Relaxed structures from a DFT study of interstitial Fe in RuSi (P213)

They can include metastable forms and reference structures, such as a clean host or a free molecule. Learned potentials proposed many of the starting structures, and made any amorphous part.

A periodic cell (FeRu36Si36, charge -2), relaxed in HSE06:
73
Lattice="0 -4.7051 -9.4102 -9.4102 0 4.7051 -4.7051 9.4102 0" pbc="T T T"
Si -2.422 -2.871 -7.712
Ru -5.281 2.889 -7.65
Si -5.082 0.419 -6.704
Si -5.3 -4.608 -6.62
Ru -2.843 -0.475 -6.552
Si -5.063 5.054 -6.646
Fe -4.057 -2.982 -6.478
Ru -7.629 -0.517 -6.526
Ru -7.603 4.098 -6.455
Ru -1.737 -3.011 -5.309
Ru -6.433 1.749 -5.284
Ru -11.167 1.753 -5.278
Ru -6.542 -2.92 -5.248
Si -8.904 -1.98 -5.161
Si -8.978 2.725 -5.13
Si -4.267 2.75 -5.113
Si -4.214 -1.723 -4.862
Si -11.334 -0.408 -4.286
Si -6.645 -0.425 -4.315
Si -1.883 -0.417 -4.345
Si -11.345 4.275 -4.299
Si -6.616 4.256 -4.292
Ru -8.787 5.297 -4.16
Ru -8.817 -4.209 -4.142
Ru -8.796 0.583 -4.143
Ru -4.091 0.574 -4.118
Ru -4.09 5.223 -4.149
Ru -9.847 -1.786 -2.994
Ru -5.249 7.588 -2.966
Ru -5.287 -1.749 -2.865
Ru -9.97 2.914 -2.948
Ru -5.265 2.912 -2.923
Si -7.47 -2.755 -2.812
Si -12.146 1.88 -2.781
Si -7.458 1.948 -2.78
Si -2.709 1.93 -2.782
Si -7.434 6.62 -2.772
Si -9.814 0.404 -1.97
Si -9.81 5.103 -1.969
Si -5.081 0.424 -1.885
Si -5.078 5.093 -1.939
Ru -7.622 -0.567 -1.776
Ru -2.868 -0.596 -1.821
Ru -12.314 4.08 -1.805
Ru -2.881 4.093 -1.787
Ru -7.626 4.156 -1.819
Ru -11.138 1.786 -0.565
Ru -6.54 1.788 -0.603
Ru -1.714 1.756 -0.609
Ru -11.205 6.448 -0.624
Ru -6.476 6.49 -0.606
Si -9.013 7.474 -0.454
Si -8.966 -1.989 -0.442
Si -8.951 2.742 -0.43
Si -4.315 2.74 -0.449
Si -4.283 7.453 -0.418
Si -6.671 4.335 0.34
Si -6.617 -0.42 0.372
Ru -4.128 0.509 0.447
Si -11.311 4.266 0.372
Si -6.637 8.951 0.368
Ru -8.838 5.275 0.512
Ru -4.142 5.285 0.496
Ru -8.814 0.547 0.58
Ru -5.346 2.996 1.677
Ru -10.02 7.502 1.727
Ru -9.941 2.907 1.763
Si -7.476 1.976 1.924
Si -12.186 6.587 1.938
Si -7.471 6.613 1.943
Si -9.802 0.358 2.74
Si -9.819 5.098 2.733
Ru -12.322 8.8 2.901

A periodic cell (FeRu36Si36, charge -2), relaxed in HSE06 with forces of up to 0.11 eV/Å left:
73
Lattice="0 -4.7051 -9.4102 -9.4102 0 4.7051 -4.7051 9.4102 0" pbc="T T T"
Si -2.419 -2.807 -7.733
Ru -5.268 2.887 -7.65
Si -5.304 -4.599 -6.682
Si -5.088 0.407 -6.7
Si -5.08 5.068 -6.651
Ru -2.867 -0.51 -6.59
Ru -7.636 -0.546 -6.52
Ru -7.559 4.062 -6.472
Fe -3.977 -3.039 -6.411
Ru -1.692 -2.954 -5.255
Ru -6.505 -2.892 -5.274
Ru -6.428 1.737 -5.29
Ru -11.174 1.751 -5.268
Si -8.914 -1.99 -5.172
Si -8.982 2.744 -5.133
Si -4.269 2.746 -5.117
Si -4.256 -1.702 -4.871
Si -1.896 -0.443 -4.356
Si -11.331 -0.407 -4.279
Si -6.653 -0.431 -4.317
Si -11.315 4.296 -4.305
Si -6.631 4.283 -4.295
Ru -8.801 0.589 -4.157
Ru -8.795 -4.208 -4.148
Ru -4.099 0.571 -4.111
Ru -4.092 5.236 -4.136
Ru -8.84 5.26 -4.105
Ru -9.817 -1.785 -3.013
Ru -5.295 -1.758 -2.867
Ru -9.973 2.901 -2.939
Ru -5.261 2.92 -2.933
Ru -5.237 7.6 -2.941
Si -7.473 -2.76 -2.803
Si -12.152 1.896 -2.783
Si -7.448 1.944 -2.802
Si -2.715 1.93 -2.78
Si -7.425 6.625 -2.799
Si -9.808 0.4 -1.983
Si -5.082 0.422 -1.9
Si -9.825 5.08 -1.943
Si -5.079 5.097 -1.942
Ru -7.614 -0.56 -1.778
Ru -2.889 -0.602 -1.796
Ru -12.318 4.085 -1.794
Ru -7.631 4.125 -1.819
Ru -2.881 4.1 -1.787
Ru -11.149 1.759 -0.579
Ru -6.519 1.793 -0.621
Ru -1.712 1.761 -0.61
Ru -11.205 6.45 -0.621
Ru -6.479 6.482 -0.612
Si -8.939 -1.972 -0.423
Si -8.97 2.73 -0.436
Si -4.304 2.76 -0.442
Si -9.021 7.465 -0.444
Si -4.287 7.464 -0.418
Si -6.676 4.33 0.328
Si -6.599 -0.416 0.372
Si -11.322 4.264 0.378
Si -6.664 8.961 0.395
Ru -4.188 0.55 0.478
Ru -8.836 5.262 0.521
Ru -4.133 5.291 0.508
Ru -8.81 0.544 0.571
Ru -5.368 3.013 1.654
Ru -10.029 7.48 1.736
Ru -9.948 2.903 1.751
Si -7.465 1.96 1.906
Si -7.46 6.603 1.937
Si -12.19 6.588 1.954
Si -9.797 0.367 2.743
Si -9.821 5.095 2.738
Ru -12.314 8.812 2.902

A periodic cell (FeRu36Si36, charge -3, net moment 1 μB), relaxed in HSE06 with forces of up to 0.11 eV/Å left:
73
Lattice="0 -4.7051 -9.4102 -9.4102 0 4.7051 -4.7051 9.4102 0" pbc="T T T"
Ru -5.271 2.915 -7.672
Si -2.802 -2.754 -7.494
Si -5.058 -4.372 -6.705
Si -5.155 0.386 -6.681
Si -5.141 5.122 -6.717
Ru -7.511 -0.584 -6.553
Ru -2.961 -0.57 -6.458
Ru -7.599 4.127 -6.53
Ru -6.37 -3.062 -5.393
Si -9.305 -1.958 -5.351
Ru -1.792 -2.936 -5.293
Ru -11.184 1.78 -5.278
Ru -6.419 1.909 -5.306
Si -4.276 -2.001 -5.118
Si -8.987 2.791 -5.106
Si -4.273 2.794 -5.079
Si -11.356 -0.398 -4.284
Si -1.946 -0.416 -4.294
Si -6.413 -0.139 -4.333
Si -11.351 4.255 -4.346
Si -6.607 4.279 -4.327
Ru -8.845 -4.215 -4.234
Ru -8.877 0.632 -4.134
Ru -4.132 0.57 -4.126
Ru -8.787 5.205 -4.142
Ru -4.175 5.267 -4.126
Fe -7.75 -1.679 -4.031
Ru -5.223 -1.877 -2.91
Ru -10.05 -1.773 -2.888
Ru -10.008 2.937 -2.914
Ru -5.282 2.912 -2.879
Ru -5.294 7.612 -2.939
Si -12.189 1.943 -2.763
Si -2.819 1.966 -2.786
Si -7.487 6.617 -2.771
Si -7.48 1.93 -2.748
Si -7.475 -2.999 -2.475
Si -5.139 0.332 -1.916
Si -9.827 0.409 -1.939
Si -9.786 5.123 -1.939
Si -5.119 5.099 -1.939
Ru -2.934 -0.625 -1.79
Ru -12.344 4.126 -1.765
Ru -7.626 4.102 -1.767
Ru -2.93 4.169 -1.778
Ru -7.638 -0.551 -1.711
Ru -1.926 1.736 -0.641
Ru -11.207 1.769 -0.577
Ru -6.488 1.758 -0.559
Ru -6.473 6.455 -0.589
Si -4.292 2.723 -0.451
Si -9.022 -1.945 -0.404
Si -9.015 2.761 -0.397
Ru -11.165 6.397 -0.45
Si -8.988 7.41 -0.425
Si -4.287 7.468 -0.432
Si -6.659 -0.436 0.446
Si -6.626 4.265 0.423
Si -6.633 8.974 0.372
Ru -4.139 0.51 0.541
Si -11.393 4.255 0.451
Ru -8.853 0.581 0.598
Ru -8.793 5.249 0.583
Ru -4.119 5.274 0.571
Ru -5.215 2.876 1.73
Ru -10.02 2.908 1.782
Ru -9.946 7.579 1.78
Si -7.426 1.92 1.918
Si -12.149 6.595 1.937
Si -7.432 6.622 1.926
Si -9.819 0.364 2.797
Si -9.745 5.113 2.795
Ru -12.315 8.776 2.861

A periodic cell (FeRu36Si36, charge -4), relaxed in HSE06 with forces of up to 0.14 eV/Å left:
73
Lattice="0 -4.7051 -9.4102 -9.4102 0 4.7051 -4.7051 9.4102 0" pbc="T T T"
Ru -5.289 2.953 -7.654
Si -2.774 -2.704 -7.534
Si -5.146 0.424 -6.681
Si -5.116 5.153 -6.682
Si -5.083 -4.318 -6.639
Ru -7.593 -0.415 -6.556
Ru -2.953 -0.528 -6.468
Ru -7.632 4.108 -6.512
Ru -6.465 -2.985 -5.266
Ru -1.824 -2.935 -5.335
Ru -11.158 1.778 -5.275
Ru -6.454 1.821 -5.272
Si -4.282 -1.97 -5.151
Si -8.988 2.779 -5.107
Si -4.271 2.77 -5.138
Si -8.963 -1.708 -4.834
Si -11.372 -0.418 -4.311
Si -6.621 -0.392 -4.345
Si -1.92 -0.384 -4.326
Si -11.341 4.279 -4.289
Si -6.623 4.298 -4.341
Ru -8.801 -4.14 -4.16
Ru -4.151 5.321 -4.198
Ru -8.813 0.612 -4.102
Ru -4.131 0.58 -4.116
Ru -8.805 5.245 -4.143
Ru -5.269 -1.792 -2.975
Ru -5.343 7.511 -2.964
Ru -9.988 2.944 -2.914
Ru -5.257 2.947 -2.947
Si -7.466 -2.754 -2.782
Ru -10.005 -1.694 -2.81
Si -12.183 1.975 -2.776
Si -7.424 1.955 -2.766
Si -2.806 2.021 -2.793
Si -7.502 6.61 -2.758
Si -5.117 0.378 -1.953
Si -5.14 5.142 -1.978
Si -0.604 0.122 -1.917
Si -9.793 0.466 -1.872
Si -9.802 5.127 -1.94
Ru -2.93 -0.607 -1.8
Ru -7.548 -0.545 -1.805
Ru -7.604 4.126 -1.782
Ru -12.351 4.176 -1.81
Ru -2.951 4.247 -1.828
Ru -11.274 1.832 -0.6
Ru -6.416 1.804 -0.593
Ru -1.91 1.847 -0.604
Ru -11.203 6.521 -0.618
Ru -6.483 6.479 -0.554
Si -9.048 -1.874 -0.456
Si -4.207 2.757 -0.463
Si -9.04 2.784 -0.442
Si -9.009 7.48 -0.416
Si -4.284 7.474 -0.436
Si -11.4 4.375 0.343
Si -6.666 -0.412 0.395
Ru -8.883 0.576 0.419
Si -6.648 4.321 0.441
Si -6.637 9.036 0.388
Ru -8.868 5.31 0.491
Ru -4.12 0.515 0.565
Ru -4.112 5.332 0.565
Si -7.129 1.854 1.718
Ru -5.137 2.941 1.703
Ru -10.081 3.037 1.68
Ru -9.997 7.616 1.762
Si -7.462 6.615 1.923
Si -12.199 6.652 1.95
Si -9.809 5.164 2.711
Ru -12.275 8.844 2.94
Fe -8.77 1.75 2.952

A periodic cell (FeRu36Si36, charge -4), relaxed in HSE06 with forces of up to 0.10 eV/Å left:
73
Lattice="0 -4.7051 -9.4102 -9.4102 0 4.7051 -4.7051 9.4102 0" pbc="T T T"
Ru -5.297 2.93 -7.643
Si -2.776 -2.698 -7.519
Si -5.098 -4.322 -6.657
Si -5.13 0.439 -6.69
Si -5.131 5.127 -6.659
Ru -7.604 -0.483 -6.575
Ru -2.947 -0.525 -6.47
Ru -7.636 4.114 -6.497
Ru -6.41 -2.946 -5.28
Ru -1.827 -2.94 -5.321
Ru -11.145 1.77 -5.277
Ru -6.473 1.794 -5.284
Si -4.264 -1.949 -5.125
Si -8.986 2.771 -5.11
Si -4.29 2.757 -5.143
Si -9.062 -1.674 -4.852
Si -6.631 -0.416 -4.352
Si -11.366 -0.424 -4.313
Si -1.93 -0.386 -4.316
Si -11.356 4.295 -4.314
Si -6.638 4.293 -4.329
Ru -4.161 5.306 -4.199
Ru -8.849 -4.174 -4.119
Ru -8.828 0.6 -4.096
Ru -4.127 0.583 -4.12
Ru -8.815 5.257 -4.134
Ru -5.289 -1.801 -2.951
Ru -5.261 2.944 -2.955
Ru -5.34 7.515 -2.981
Ru -9.986 2.952 -2.924
Si -7.481 -2.746 -2.798
Ru -9.993 -1.697 -2.776
Si -12.168 1.97 -2.787
Si -7.426 1.95 -2.767
Si -2.789 2.005 -2.796
Si -7.504 6.61 -2.754
Si -0.636 0.141 -1.955
Si -5.137 5.139 -1.981
Si -5.103 0.367 -1.943
Si -9.782 0.464 -1.876
Si -9.809 5.13 -1.947
Ru -2.9 -0.616 -1.815
Ru -7.558 -0.542 -1.782
Ru -7.607 4.128 -1.785
Ru -12.359 4.151 -1.805
Ru -2.955 4.239 -1.845
Ru -11.238 1.815 -0.611
Ru -6.414 1.809 -0.597
Ru -1.859 1.94 -0.603
Ru -11.202 6.511 -0.613
Ru -6.475 6.476 -0.565
Si -9.045 -1.89 -0.455
Si -4.201 2.756 -0.463
Si -9.024 2.795 -0.431
Si -9.011 7.493 -0.426
Si -4.289 7.497 -0.418
Si -11.408 4.368 0.336
Si -6.664 -0.404 0.415
Si -6.64 4.328 0.425
Si -6.62 9.064 0.378
Ru -8.891 0.591 0.482
Ru -8.848 5.316 0.503
Ru -4.114 0.532 0.576
Ru -4.099 5.337 0.552
Si -7.153 1.956 1.692
Ru -5.132 2.971 1.69
Ru -10.097 3.053 1.657
Ru -9.981 7.601 1.762
Si -12.18 6.626 1.933
Si -7.471 6.636 1.921
Si -9.817 5.147 2.711
Ru -12.274 8.784 2.908
Fe -8.71 1.696 3.02

A periodic cell (FeRu36Si36, charge +4), relaxed in HSE06 with forces of up to 0.13 eV/Å left:
73
Lattice="0 -4.7051 -9.4102 -9.4102 0 4.7051 -4.7051 9.4102 0" pbc="T T T"
Ru -5.262 2.917 -7.633
Si -2.751 -2.77 -7.498
Si -5.122 0.424 -6.66
Si -5.126 5.121 -6.679
Si -5.159 -4.326 -6.625
Ru -2.86 -0.496 -6.559
Ru -7.62 -0.525 -6.496
Ru -7.626 4.115 -6.521
Ru -6.819 -2.95 -5.522
Ru -1.791 -2.898 -5.295
Si -4.127 -1.804 -5.281
Ru -11.214 1.771 -5.27
Ru -6.471 1.774 -5.264
Si -9.013 2.683 -5.192
Si -9.074 -1.875 -5.141
Si -4.255 2.739 -5.145
Si -6.407 4.259 -4.419
Si -11.35 -0.401 -4.308
Si -1.918 -0.395 -4.297
Si -11.42 4.188 -4.288
Ru -8.867 -4.128 -4.166
Si -6.651 -0.438 -4.241
Ru -4.127 5.269 -4.158
Ru -8.829 0.562 -4.144
Ru -4.124 0.564 -4.143
Ru -8.594 4.886 -4.113
Fe -5.372 -2.958 -4.022
Ru -9.99 -1.787 -2.946
Ru -9.956 2.879 -2.928
Ru -5.246 2.918 -2.896
Ru -5.304 7.602 -2.917
Si -7.462 1.945 -2.769
Si -12.184 1.955 -2.786
Si -2.738 1.957 -2.786
Si -7.47 6.564 -2.762
Si -7.58 -2.758 -2.697
Ru -5.255 -1.546 -2.525
Si -9.827 0.416 -1.955
Si -4.981 0.687 -1.888
Si -5.111 5.122 -1.949
Ru -7.675 -0.574 -1.773
Ru -2.893 -0.588 -1.775
Ru -2.921 4.142 -1.787
Ru -12.32 4.156 -1.799
Si -9.829 5.044 -1.837
Ru -7.637 4.115 -1.724
Ru -11.199 1.791 -0.589
Ru -1.796 1.788 -0.586
Ru -6.496 6.472 -0.564
Ru -6.504 1.801 -0.548
Ru -11.199 6.505 -0.544
Si -9.025 -1.92 -0.39
Si -9.03 2.741 -0.435
Si -4.262 2.802 -0.359
Si -4.324 7.448 -0.424
Si -8.925 7.465 -0.311
Si -6.659 -0.416 0.41
Si -11.353 4.293 0.41
Si -6.63 4.316 0.439
Si -6.621 9 0.403
Ru -8.869 0.541 0.558
Ru -4.132 0.561 0.581
Ru -8.842 5.277 0.584
Ru -4.142 5.274 0.563
Si -7.543 2.064 1.699
Ru -9.98 2.923 1.767
Ru -5.255 2.901 1.815
Ru -10.002 7.622 1.8
Si -12.193 6.633 1.939
Si -7.441 6.63 1.936
Si -9.828 0.398 2.764
Si -9.831 5.117 2.758
Ru -12.357 8.79 2.934

A periodic cell (FeRu36Si36, charge +4, net moment 2 μB), relaxed in HSE06 with forces of up to 0.12 eV/Å left:
73
Lattice="0 -4.7051 -9.4102 -9.4102 0 4.7051 -4.7051 9.4102 0" pbc="T T T"
Ru -5.263 2.917 -7.637
Si -2.755 -2.766 -7.5
Si -5.119 0.429 -6.662
Si -5.125 5.123 -6.685
Si -5.174 -4.308 -6.639
Ru -7.613 -0.528 -6.499
Ru -2.881 -0.524 -6.542
Ru -7.625 4.13 -6.529
Ru -6.782 -2.93 -5.553
Ru -1.787 -2.913 -5.3
Si -4.201 -1.862 -5.272
Ru -11.2 1.761 -5.276
Ru -6.474 1.786 -5.277
Si -9.004 2.699 -5.178
Si -4.246 2.73 -5.152
Si -9.045 -1.892 -5.13
Si -6.352 4.239 -4.445
Si -11.348 -0.413 -4.308
Si -6.64 -0.418 -4.258
Si -1.926 -0.409 -4.306
Si -11.439 4.198 -4.312
Ru -8.875 -4.129 -4.163
Ru -4.125 0.561 -4.151
Ru -4.125 5.262 -4.155
Ru -8.821 0.559 -4.146
Ru -8.521 4.922 -4.137
Fe -5.408 -3.07 -3.865
Ru -9.987 -1.788 -2.934
Ru -9.961 2.878 -2.932
Ru -5.238 2.916 -2.895
Ru -5.306 7.603 -2.916
Si -12.179 1.949 -2.789
Si -7.467 1.946 -2.77
Si -2.723 1.941 -2.794
Si -7.489 6.59 -2.754
Si -7.618 -2.767 -2.653
Ru -5.334 -1.428 -2.527
Si -9.846 0.432 -1.968
Si -5.112 5.124 -1.954
Si -4.933 0.72 -1.87
Ru -7.699 -0.56 -1.752
Ru -2.89 -0.584 -1.783
Ru -12.322 4.147 -1.801
Ru -2.915 4.138 -1.79
Si -9.813 5.001 -1.811
Ru -7.622 4.103 -1.721
Ru -11.205 1.792 -0.59
Ru -1.786 1.794 -0.59
Ru -6.499 6.476 -0.568
Ru -6.506 1.8 -0.546
Ru -11.208 6.497 -0.53
Si -9.029 -1.914 -0.378
Si -9.023 2.738 -0.435
Si -4.26 2.811 -0.371
Si -4.329 7.455 -0.43
Si -8.954 7.471 -0.343
Si -6.662 -0.417 0.416
Si -11.349 4.283 0.407
Si -6.625 4.324 0.44
Si -6.622 8.997 0.399
Ru -8.875 0.548 0.565
Ru -4.129 0.561 0.574
Ru -8.844 5.277 0.578
Ru -4.14 5.279 0.557
Si -7.528 2.059 1.693
Ru -9.979 2.927 1.767
Ru -5.248 2.914 1.796
Ru -9.989 7.627 1.798
Si -12.177 6.623 1.939
Si -7.458 6.642 1.93
Si -9.827 0.401 2.763
Si -9.821 5.119 2.759
Ru -12.364 8.779 2.921

A periodic cell (FeRu36Si36, charge +3, net moment 1 μB), relaxed in HSE06 with forces of up to 0.28 eV/Å left:
73
Lattice="0 -4.7051 -9.4102 -9.4102 0 4.7051 -4.7051 9.4102 0" pbc="T T T"
Ru -5.272 2.918 -7.644
Si -2.759 -2.741 -7.486
Si -5.075 -4.271 -6.682
Si -5.101 0.433 -6.674
Si -5.138 5.1 -6.665
Ru -7.595 -0.56 -6.505
Ru -2.912 -0.546 -6.508
Ru -7.598 4.159 -6.499
Ru -6.467 -2.909 -5.38
Ru -1.747 -2.895 -5.315
Ru -11.176 1.763 -5.317
Ru -6.473 1.792 -5.291
Si -8.978 -1.931 -5.148
Si -4.283 -1.907 -5.144
Si -4.304 2.75 -5.112
Si -8.963 2.777 -5.135
Si -11.453 3.99 -4.527
Si -11.347 -0.401 -4.329
Si -6.629 -0.383 -4.317
Si -1.926 -0.402 -4.322
Si -6.573 4.305 -4.321
Ru -8.832 -4.147 -4.178
Ru -8.825 0.596 -4.162
Ru -4.103 0.591 -4.153
Ru -8.726 5.306 -4.151
Ru -4.144 5.283 -4.135
Fe -10.941 5.503 -3.163
Ru -9.994 -1.754 -2.945
Ru -5.261 -1.684 -2.936
Ru -9.944 2.931 -2.924
Ru -5.249 2.914 -2.926
Ru -5.283 7.639 -2.933
Si -12.179 1.937 -2.757
Si -7.443 1.937 -2.778
Si -2.735 1.95 -2.785
Si -7.446 6.683 -2.778
Si -7.768 -2.567 -2.645
Si -9.84 0.464 -1.977
Si -5.082 0.474 -1.952
Si -5.097 5.119 -1.944
Ru -7.642 -0.479 -1.778
Ru -2.908 -0.543 -1.8
Ru -7.526 4.11 -1.759
Ru -2.9 4.141 -1.807
Ru -12.385 4.097 -1.744
Si -9.57 5.054 -1.661
Ru -11.181 1.789 -0.581
Ru -6.46 1.788 -0.565
Ru -1.756 1.801 -0.594
Ru -11.207 6.518 -0.568
Ru -6.484 6.505 -0.586
Si -4.335 7.483 -0.461
Si -8.998 -1.888 -0.373
Si -8.966 2.739 -0.427
Si -4.268 2.779 -0.435
Si -8.988 7.513 -0.424
Si -6.627 -0.393 0.415
Si -11.367 4.286 0.416
Si -6.596 4.321 0.425
Si -6.619 9.01 0.386
Ru -4.114 5.298 0.535
Ru -8.839 0.585 0.553
Ru -4.098 0.592 0.553
Ru -8.806 5.293 0.581
Ru -9.956 2.939 1.756
Ru -5.245 2.944 1.758
Ru -9.95 7.638 1.761
Si -7.456 1.972 1.876
Si -12.147 6.634 1.887
Si -7.452 6.678 1.936
Si -9.833 0.427 2.732
Si -9.789 5.113 2.75
Ru -12.341 8.821 2.819

A periodic cell (FeRu36Si36), relaxed in HSE06:
73
Lattice="0 -4.7051 -9.4102 -9.4102 0 4.7051 -4.7051 9.4102 0" pbc="T T T"
Ru -5.294 2.921 -7.639
Si -2.764 -2.738 -7.49
Si -5.083 -4.28 -6.693
Si -5.097 0.431 -6.659
Si -5.141 5.101 -6.662
Ru -7.593 -0.578 -6.496
Ru -2.9 -0.54 -6.507
Ru -7.612 4.155 -6.473
Ru -6.456 -2.957 -5.335
Ru -1.779 -2.897 -5.313
Ru -11.188 1.77 -5.314
Ru -6.49 1.782 -5.287
Si -8.999 -1.94 -5.156
Si -4.272 -1.916 -5.166
Si -8.961 2.737 -5.141
Si -4.331 2.743 -5.086
Si -11.3 4.081 -4.587
Si -11.349 -0.404 -4.322
Si -6.62 -0.382 -4.315
Si -1.934 -0.382 -4.313
Si -6.607 4.308 -4.293
Ru -8.839 -4.15 -4.186
Ru -8.829 0.569 -4.179
Ru -4.129 0.584 -4.15
Ru -8.802 5.275 -4.13
Ru -4.208 5.256 -4.115
Ru -5.249 -1.785 -3.013
Fe -11.045 5.376 -3.01
Ru -9.987 -1.768 -2.944
Ru -9.914 2.908 -2.929
Ru -5.281 2.888 -2.913
Ru -5.297 7.64 -2.946
Si -7.678 -2.482 -2.757
Si -7.472 1.925 -2.755
Si -2.755 1.945 -2.785
Si -12.162 1.957 -2.759
Si -7.446 6.681 -2.796
Si -5.125 0.406 -1.968
Si -9.841 0.467 -1.973
Si -5.109 5.1 -1.93
Ru -2.933 -0.559 -1.79
Ru -7.673 -0.454 -1.771
Ru -2.917 4.136 -1.793
Ru -12.419 4.082 -1.722
Ru -7.535 4.104 -1.74
Si -9.514 5.185 -1.678
Ru -11.183 1.798 -0.569
Ru -6.458 1.768 -0.551
Ru -1.773 1.791 -0.59
Ru -6.481 6.497 -0.592
Ru -11.221 6.497 -0.468
Si -8.984 -1.927 -0.388
Si -8.984 2.754 -0.405
Si -4.282 2.757 -0.429
Si -9.007 7.493 -0.408
Si -4.321 7.483 -0.434
Si -6.666 -0.424 0.41
Si -11.399 4.298 0.431
Si -6.591 4.315 0.429
Si -6.625 9.008 0.383
Ru -8.852 0.593 0.582
Ru -4.101 0.577 0.562
Ru -8.79 5.279 0.595
Ru -4.112 5.301 0.555
Ru -9.976 2.948 1.77
Ru -5.241 2.932 1.768
Ru -9.947 7.638 1.779
Si -7.449 1.952 1.9
Si -12.155 6.619 1.867
Si -7.461 6.679 1.94
Si -9.836 0.409 2.753
Si -9.789 5.106 2.767
Ru -12.354 8.803 2.832

A periodic cell (FeRu36Si36, net moment 2 μB), relaxed in HSE06:
73
Lattice="0 -4.7051 -9.4102 -9.4102 0 4.7051 -4.7051 9.4102 0" pbc="T T T"
Ru -5.281 2.907 -7.647
Si -2.771 -2.744 -7.48
Si -5.08 -4.298 -6.677
Si -5.106 0.415 -6.659
Si -5.136 5.091 -6.659
Ru -7.591 -0.565 -6.491
Ru -2.918 -0.552 -6.495
Ru -7.6 4.141 -6.5
Ru -6.457 -2.935 -5.385
Ru -1.758 -2.905 -5.31
Ru -11.188 1.767 -5.315
Ru -6.47 1.785 -5.286
Si -8.983 -1.949 -5.148
Si -4.277 -1.936 -5.117
Si -4.309 2.735 -5.09
Si -8.975 2.784 -5.116
Si -11.429 4.018 -4.53
Si -11.347 -0.4 -4.33
Si -6.635 -0.385 -4.305
Si -1.931 -0.405 -4.315
Si -6.585 4.298 -4.32
Ru -8.843 -4.158 -4.176
Ru -8.833 0.601 -4.18
Ru -4.102 0.585 -4.135
Ru -8.734 5.267 -4.149
Ru -4.162 5.266 -4.127
Fe -10.984 5.525 -3.14
Ru -10.004 -1.762 -2.945
Ru -5.245 -1.688 -2.938
Ru -9.962 2.913 -2.909
Ru -5.259 2.905 -2.917
Ru -5.293 7.627 -2.938
Si -12.189 1.937 -2.751
Si -7.449 1.926 -2.768
Si -2.744 1.953 -2.776
Si -7.465 6.674 -2.777
Si -7.772 -2.517 -2.641
Si -9.85 0.469 -1.985
Si -5.087 0.454 -1.937
Si -5.104 5.108 -1.941
Ru -2.909 -0.554 -1.781
Ru -7.679 -0.434 -1.768
Ru -7.534 4.101 -1.761
Ru -2.912 4.139 -1.798
Ru -12.4 4.075 -1.729
Si -9.595 5.025 -1.653
Ru -11.185 1.785 -0.565
Ru -6.458 1.785 -0.552
Ru -1.767 1.798 -0.587
Ru -11.251 6.488 -0.555
Ru -6.476 6.49 -0.59
Si -8.987 -1.913 -0.376
Si -8.975 2.743 -0.405
Si -4.269 2.767 -0.417
Si -9.019 7.479 -0.431
Si -4.327 7.473 -0.447
Si -6.652 -0.4 0.408
Si -11.374 4.285 0.42
Si -6.591 4.311 0.417
Si -6.624 9.011 0.394
Ru -4.115 5.288 0.547
Ru -8.849 0.591 0.577
Ru -4.105 0.579 0.562
Ru -8.788 5.265 0.574
Ru -9.969 2.943 1.771
Ru -5.248 2.936 1.762
Ru -9.962 7.637 1.757
Si -7.454 1.968 1.888
Si -12.155 6.631 1.879
Si -7.456 6.664 1.938
Si -9.84 0.408 2.75
Si -9.777 5.116 2.756
Ru -12.356 8.81 2.827

A periodic cell (FeRu36Si36, charge +1, net moment 1 μB), relaxed in DD-RSH-CAM with forces of up to 0.13 eV/Å left:
73
Lattice="0 -4.7051 -9.4102 -9.4102 0 4.7051 -4.7051 9.4102 0" pbc="T T T"
Ru -5.268 2.907 -7.616
Si -2.767 -2.751 -7.481
Si -5.081 -4.279 -6.66
Si -5.105 0.424 -6.659
Si -5.132 5.095 -6.651
Ru -2.915 -0.555 -6.499
Ru -7.603 -0.549 -6.515
Ru -7.603 4.148 -6.49
Ru -6.496 -2.9 -5.395
Ru -1.75 -2.9 -5.31
Ru -11.209 1.762 -5.334
Ru -6.484 1.782 -5.28
Si -8.975 -1.948 -5.152
Si -4.292 -1.923 -5.129
Si -4.312 2.744 -5.115
Si -8.988 2.784 -5.109
Si -11.489 3.955 -4.493
Si -11.354 -0.406 -4.334
Si -6.643 -0.396 -4.315
Si -1.939 -0.416 -4.311
Si -6.573 4.3 -4.308
Ru -8.85 -4.171 -4.181
Ru -8.83 0.585 -4.164
Ru -4.109 0.584 -4.151
Ru -8.712 5.294 -4.159
Ru -4.154 5.271 -4.134
Fe -10.918 5.538 -3.199
Ru -10.001 -1.767 -2.947
Ru -5.259 -1.671 -2.928
Ru -9.968 2.902 -2.883
Ru -5.251 2.894 -2.924
Ru -5.289 7.62 -2.927
Si -7.452 1.934 -2.762
Si -2.741 1.941 -2.784
Si -7.454 6.654 -2.75
Si -12.193 1.929 -2.749
Si -7.788 -2.573 -2.627
Si -9.85 0.457 -1.979
Si -5.074 0.476 -1.945
Si -5.11 5.111 -1.935
Ru -7.651 -0.478 -1.773
Ru -2.903 -0.544 -1.799
Ru -2.911 4.126 -1.805
Ru -12.377 4.097 -1.734
Ru -7.479 4.118 -1.736
Si -9.592 4.959 -1.64
Ru -11.199 1.78 -0.563
Ru -6.463 1.772 -0.558
Ru -1.767 1.798 -0.587
Ru -11.223 6.521 -0.556
Ru -6.479 6.532 -0.56
Si -8.997 -1.893 -0.368
Si -8.971 2.726 -0.44
Si -4.275 2.767 -0.425
Si -9.005 7.507 -0.426
Si -4.331 7.486 -0.448
Si -6.641 -0.403 0.419
Si -11.368 4.289 0.426
Si -6.596 4.345 0.447
Si -6.617 9.003 0.394
Ru -4.124 5.289 0.542
Ru -8.859 0.574 0.551
Ru -4.098 0.577 0.561
Ru -8.832 5.29 0.584
Ru -9.959 2.923 1.763
Ru -5.252 2.935 1.759
Ru -9.953 7.636 1.768
Si -7.466 1.971 1.865
Si -12.158 6.637 1.877
Si -7.457 6.672 1.94
Si -9.842 0.418 2.735
Si -9.801 5.103 2.759
Ru -12.342 8.828 2.819
